First-principles data

* ErCr₂Ga₃ (space group Cmcm, #63): PBE unit cell dimension a 9.526 angstrom, lattice parameter b 8.442 angstrom, cell length c 5.095 angstrom
* Hf5GaSn3 (space group P63/mcm): PBE volume per atom 21 Å3/atom
* MgPbN₂ (space group R3̄m, #166): PBEsol C33 273.5 GPa, C44 79.96 GPa, VRH Poisson's ratio 0.227, speed of sound (longitudinal, polycrystalline) 5.524 km s⁻¹, polycrystalline shear wave velocity 3.284 km s⁻¹, Debye temperature from elastic wave velocities 468.3 K
* Li₁₆Nb₂N₈O (space group R3̄, #148), -1.6% biaxial strain in the (0001) plane: PET-OMat-S (machine-learned potential) volume per atom 10 Å3/atom
* brookite TiO2 (space group Pbca), +1.5% biaxial strain in the (100) plane: GFN1-xTB (tight binding) volume per atom 10 Å3/atom [observed: unstrained TiO2 (Pbca): volume = 10.72 Å³/atom (diffraction)]
* dirubidium telluride (space group P6₃/mmc, #194), at 4.5 GPa: HSE06 calculated band gap 3.0 eV [observed: Rb2Te (phase not stated) at ambient pressure: band gap = 3.3 eV]
* ordered CdS₀.₅Se₀.₅ (space group R3̄m, #166), -1.6% biaxial strain in the (0001) plane: PET-OMat-S (machine-learned potential) energy relative to the unstrained structure 4.181 meV per atom, avg. in-plane stress (+ = tension) -1.919 GPa
* Al₃PAs₂ (space group Cm, #8): WC volume per atom 22 Å3/atom